Computed values

Within PBE, tetragonal LiAgClBr in P4/mmm, No. 123 ((100) in-plane biaxial strain of -1.2%) (remark: without LO-TO splitting) is found to have a highest Γ-point phonon frequency of 160 cm^-1.

Within PBE0, Li2SnN2 in P-3m1 (+1.12% shear strain between [0001] and [1-100]) is found to have a computed E_g (direct) of 4.155 eV.

Within PBEsol, NbRu2 in Fd-3m is found to have a cell volume per atom of 15.1 Å3/atom.

Within optB88-vdW, monoclinic MnFeP2S6 in C2, No. 5 is found to have a magnetization M of 0.80 Bohr magnetons per atom.

Within PET-OMAD-S (machine-learned potential), monoclinic In4Ga2Sb3As3 in Cm, No. 8 is found to have a cell volume per atom of 29.3 Å3/atom.

Within PBE0@PBE, wurtzite AlN (under biaxial strain of +2.4% in the (11-20) plane, other dimensions fixed) is found to have a computed E_g (direct) of 5.755 eV. Measurements on unstrained AlN (wurtzite, P63mc) find a band gap of 6.1 eV (0 K).

cubic Si3Ge5 in P-43m, No. 215 ((001) in-plane biaxial strain of -1%) was studied in CHGNet 0.3.0 (machine-learned potential), where its cell volume per atom equals 22.5 Å3/atom.

rhombohedral Ga2AlBSb4 in R3m, No. 160 was studied in LDA, where its E_f equals 0.09 eV/atom.

monoclinic In2GaAlO6 in Cm, No. 8 was studied in PBE, where its effective mass of electrons equals 0.21 m_e.

Within PBE, a 2D sheet of BiSb3S3Te3 (remark: doubtful) is found to have a directional harmonic mean hole mass ⟨1/m_h*⟩⁻¹ of 0.597 m_e.

Within PBEsol, orthorhombic SnSSe in I212121, No. 24 is found to have a computed band gap of 1.48 eV. In the lab, SnSSe (alloy, P-3m1) shows a band gap of 1.59 eV (nanostructure, diffuse reflectance).

monoclinic Al3B5N4P4 in Cm, No. 8 was studied in PET-MAD-S 1.6 (machine-learned potential), where its E_f equals -0.43 eV/atom.

antifluorite K2S was studied in LDA (remark: without LO-TO splitting), where its highest Γ-point phonon frequency equals 182 cm^-1.

Within PBE+U, monoclinic LiMn2F7 in C2/c, No. 15 is found to have a cell volume per atom of 12.2 Å3/atom.

Within HSE06, a 2D sheet of SnZn3S2Se2 is found to have a computed band gap of 1.37 eV.

Within MEAM (force field), cubic MgLi2 in Fd-3m, No. 227 (under biaxial strain of +2% in the (001) plane, other dimensions fixed) is found to have a strain energy of 2.066 meV/atom and a mean biaxial stress (tension positive) of 0.755 GPa.

Within LDA, cubic Os2FeSn in Fm-3m, No. 225 is found to have a lowest zone-centre optic mode frequency (negative when imaginary) of 134.6 cm^-1.

Within PBE, orthorhombic Li3BiO4 in Pmn21, No. 31 is found to have a cell volume per atom of 12.4 Å3/atom.

Within SevenNet-l3i5 (machine-learned potential), monoclinic WMo3 in P2/m, No. 10 (+2.4% strain along the [001] axis, no transverse cell relaxation) is found to have a strain energy of 10.02 meV/atom and a σ_uniaxial (tensile > 0) of 8.169 GPa.

Within GFN1-xTB (tight binding), NbTi3O8 in P2/m (+1% biaxial strain in the (010) plane) is found to have a cell volume per atom of 9.6 Å3/atom.

Within rev-vdW-DF2, rhombohedral Ge2InSbSe5 in R3m, No. 160 is found to have an E_f of -0.31 eV/atom.

hexagonal ScP in P63/mmc, No. 194 was studied in LDA, where its E_f equals -1.33 eV/atom. Experiment gives ScP (Fm-3m) a formation enthalpy of -1.78 eV/atom (298 K, Knudsen effusion at 1767-2209 K).

trigonal TiMoN2 in P-3m1, No. 164 was studied in PET-OMat-S (machine-learned potential), where its E_f equals -1.01 eV/atom.

Within PBEsol, orthorhombic Ti2N2O in Cmc21, No. 36 ((010) in-plane biaxial strain of -0.75%) is found to have a maximum first-shell O–neighbour separation r_max of 1.808 Å and a strain perpendicular to the (010) plane of 1.062 %.

Within PET-OMAD-S (machine-learned potential), trigonal SiGe in P3m1, No. 156 (uniaxially strained by -1% along [0001]) is found to have a cell volume per atom of 21.1 Å3/atom.

Within PBE0@PBE, monoclinic GaAl4P5 in Cm, No. 8 ((001) in-plane biaxial strain of -1%) is found to have a computed band gap of 2.79 eV.

rhombohedral Zr2W3N5 in R-3m, No. 166 (external pressure of 20 GPa) was studied in MACE-MPA-0 (machine-learned potential) (remark: doubtful: it relaxed to a cell whose proportions differ from the given one's by over 8%), where its cell volume per atom equals 10.4 Å3/atom.

Within GFN1-xTB (tight binding), monoclinic Pt2SSe3 in Pm, No. 6 (remark: doubtful: it relaxed to a cell whose proportions differ from the given one's by over 8%) is found to have a cell volume per atom of 19.1 Å3/atom.

Within r2SCAN, monoclinic PbZn2SeTe2 in Cm, No. 8 is found to have a cell volume per atom of 30.8 Å3/atom.

monoclinic TaNbO2S2 in Cm, No. 8 ((100) in-plane biaxial strain of +1.6%) was studied in PBE+D3(BJ), where its cell volume per atom equals 16.2 Å3/atom.

Within LDA, tetragonal IrCoAl4 in P4/mmm, No. 123 (remark: without LO-TO splitting) is found to have a highest Γ-point phonon frequency of 432 cm^-1.

Within EAM (force field), Co3Ag in Imm2 is found to have a lowest zone-centre optic mode frequency (negative when imaginary) of 48.33 cm^-1.